DFT results

Calculations on GaYP2 (space group No. 156) with PET-OMat-S (machine-learned potential) yield a formation energy of -0.62 eV atom⁻¹. Calculations on SnZnSSe (space group No. 38) (at 6 GPa) with DFT-PBEsol yield a density of electronic states g(E) within roughly 0.2 eV on either side of the Fermi level of 0.253 states/eV per atom and an average electron speed at the Fermi level of 6.264 10⁵ m/s. With DFT-PBEsol, we obtain for Si2GeN4 (space group No. 11) (-2% uniaxial strain along [010]) (remark: without LO-TO splitting) a highest phonon wavenumber at q = 0 (without LO–TO splitting) of 1023 cm^-1. With DFT-PBEsol, we obtain for magnesium zirconate (space group No. 161) an atomic volume of 11.4 Å³/atom. With DFT-PBEsol, we obtain for Fe5Co4Ni (space group R-3m) (remark: doubtful: the average over energy may be far from the value at the Fermi level itself, and can even change the other way) a density of electronic states g(E) within roughly 0.2 eV on either side of the Fermi level of 1.020 states/eV per atom and a spin polarisation of the electronic states near the Fermi level of -71.35 %. Calculations on erniggliite (Tl2As2SnS6) with DFT-PBE yield an atomic volume of 27.0 Å³/atom. Experimentally, it has a volume of 25.17 Å³/atom (diffraction). With PBE0, we obtain for hafnium titanate (space group No. 119) (at 20 GPa) a calculated lowest direct bandgap of 5.089 eV. Calculations on Ag3SeS2 (space group P4/mmm) with DFT (LDA) yield a density of electronic states g(E) within roughly 0.2 eV on either side of the Fermi level of 0.614 states/eV per atom. Calculations on ZnMgO2 (space group No. 156) (P3m1 order with 17% unlike pairs) with DFT-PBE yield a density of 4.120 g/cm^3, an average nearest-neighbour interatomic distance of 1.995 Å, a unit cell dimension a of 3.295 Å and a length of lattice vector c of 15.64 Å. With PET-MAD-S 1.6 (machine-learned potential), we obtain for tetragonal BTO (space group No. 99) (-0.75% biaxial strain in the (001) plane) an atomic volume of 12.9 Å³/atom. Measurements on unstrained BaTiO3 (P4mm) find a volume of 12.81 Å³/atom (298 K, diffraction). With rev-vdW-DF2, we obtain for GeSnO2 (space group No. 99) (remark: without LO-TO splitting) a highest phonon wavenumber at q = 0 (without LO–TO splitting) of 462 cm^-1. Calculations on WTaZrSi6 (space group No. 3) (-1.5% uniaxial strain along [010]) with DFT-PBE yield a calculated energy band gap of 0.00 eV. With WC, we obtain for AlCuAg (space group No. 107) (remark: doubtful: it includes the strain energy of another functional's geometry) a formation energy of -0.12 eV atom⁻¹. Calculations on Cu3ZnS4 (space group No. 99) with DFT (LDA) yield a density of electronic states g(E) within roughly 0.2 eV on either side of the Fermi level of 0.369 states/eV per atom. Calculations on Sc3AlO6 (space group No. 8) with DFT (LDA) yield a me* of 1.57 m0. With DFT-PBEsol, we obtain for Ti2CGe MAX phase (space group P63/mmc) a unit cell dimension a of 3.055 Å, a length of lattice vector c of 12.89 Å, a density of 5.750 g/cm^3, an average nearest-neighbour interatomic distance of 2.260 Å, a minimum distance from Ti to its nearest neighbors of 2.107 Å and a maximum distance from Ti to its first-shell neighbors of 2.107 Å. When Ti2CGe (P63/mmc) is measured, a = 3.07, c = 12.93 Å (MAX phase) and the density is 5.68 g/cm³ (theoretical density from lattice parameters). Calculations on α-Cs3Sb2Cl9 (space group P321) with DFT-PBE yield an atomic volume of 35.9 Å³/atom. Measurements on it find a volume of 33.68 Å³/atom (diffraction). With SevenNet-0 (machine-learned potential), we obtain for TiLaO2S (space group No. 123) an atomic volume of 15.3 Å³/atom. Calculations on In2NAs (space group No. 160) (-2% biaxial strain in the (0001) plane) with PET-OMat-S (machine-learned potential) yield a strain energy of 6.257 meV/atom and a mean in-plane normal stress in the tension-positive convention of -2.300 GPa. Calculations on LaLuAl2O6 (space group I-42m) with HSE06@PBE yield a calculated energy band gap of 5.58 eV. Calculations on In2PAs (space group No. 160) with DFT-r2SCAN (remark: doubtful: it includes the strain energy of another functional's geometry) yield a formation energy of -0.38 eV atom⁻¹. With DFT-PBEsol, we obtain for NbWCSi (space group No. 160) a formation energy of -0.22 eV atom⁻¹. With DFT (LDA), we obtain for H4NBr phase IV a Poisson's ratio νH in the Hill approximation of 0.284, a speed of sound (longitudinal, polycrystalline) of 4.275 km/s, a polycrystalline transverse sound velocity of 2.348 km/s and a θD^el of 365.1 K. When H4NBr (solid, Pm-3m) is measured, the Debye temperature is 223 K. With DFT (LDA), we obtain for Y3ScO6 (space group R3) (+0.5% biaxial strain in the (10-10) plane) an atomic volume of 13.2 Å³/atom.